DFT results

Within r2SCAN+rVV10, LaRhGe2 [Cmcm, #63] is found to have a formation energy of -0.94 eV per atom. Within HSE06 hybrid DFT, Cu5O2(AsO4)2 [P-1] is found to have a largest atomic moment of 0.75 μB, a magnetisation of 0.00 T and a lead of parallel spins over the best other order of -8 meV per magnetic atom. Experimentally, Ba2TiO4 (P21/c) has a formation enthalpy of -2243 kJ/mol. Within r2SCAN meta-GGA, Ba2TiO4 [I4/mmm] is found to have a formation energy of -3.27 eV per atom. Sr6Ga3O [Cmc21, #36] was studied in r2SCAN meta-GGA, where its formation energy equals -0.79 eV per atom. K2PbF4 [Pbam, #55] was studied in HSE06 hybrid DFT, where its theoretical band gap equals 5.10 eV. Within r2SCAN+rVV10, VRe2O9 [Cmc21] is found to have a largest atomic moment of 0.62 μB, a magnetisation of 0.00 T and a lead of parallel spins over the best other order of -12 meV per magnetic atom. Within DD-RSH-CAM with spin-orbit coupling, PtSi3P2 [P1, #1] is found to have a theoretical excess of the least direct gap over the band gap by DD-RSH-CAM of 0.69 eV. The (106) surface plane of Hf2Zr6Pd3Ag [P4/mmm, #123] was studied in r2SCAN meta-GGA, where its work function equals 3.90 eV. Ni4GeB [P-1, #2] (without spin polarization) was studied in r2SCAN meta-GGA, where its formation energy equals -0.24 eV per atom. Within r2SCAN meta-GGA, MgCuAs [F-43m] is found to have a shear modulus of 43 GPa and a Young's modulus of 111 GPa. Within diffusion Monte Carlo on cohesion (with LDA's fixed nodes, against r2SCAN), Sr2SF2 [P-3m1, #164] is found to have a correction by diffusion Monte Carlo to the cohesive energy of 0.02 eV per atom. ScCu3Ga2 [P63/mmc, #194] was studied in r2SCAN meta-GGA, where its volume equals 14.4 Å³ per atom.